When Ru₃Ni₅Ge₂Si₂ (space group P3m1) is calculated with PET-OMat-S (machine-learned potential) (remark: without LO-TO splitting), the highest-frequency Γ mode without LO–TO splitting is 328 1/cm.
We ran DFT-LDA on Li6CdCl8 (space group Fm-3m) (remark: without LO-TO splitting) and found that its highest-frequency Γ mode without LO–TO splitting is 401 1/cm.
We ran PET-OMat-S (machine-learned potential) on NiAgCu (space group P3m1) (remark: without LO-TO splitting) and found that its highest-frequency Γ mode without LO–TO splitting is 245 1/cm.
We ran MACE-MPA-0 (machine-learned potential) on Zn₃Pt₃Si₂ (space group Pmmm) (remark: without LO-TO splitting) and found that its highest-frequency Γ mode without LO–TO splitting is 219 1/cm.
We ran PET-MAD-S 1.6 (machine-learned potential) on InSbPAs (space group Pmm2) (remark: without LO-TO splitting) and found that its highest-frequency Γ mode without LO–TO splitting is 255 1/cm.
We ran EAM (force field) on Fe₃Co₁₀Pt (space group P3m1) (remark: without LO-TO splitting) and found that its highest-frequency Γ mode without LO–TO splitting is 311 1/cm.
We ran DFT (PBE) on WC-type MoP (remark: without LO-TO splitting) and found that its highest-frequency Γ mode without LO–TO splitting is 398 1/cm. Experiment gives it a highest zone-centre phonon of 409 cm⁻¹ (single crystal, Raman at room temperature).
When ordered W₀.₇₅Mo₀.₂₅S₂ (space group P6̄m2) (uniaxially strained by -0.5% along [11̄00]) is calculated with PBE+D3(BJ) (remark: without LO-TO splitting), the highest-frequency Γ mode without LO–TO splitting is 468 1/cm.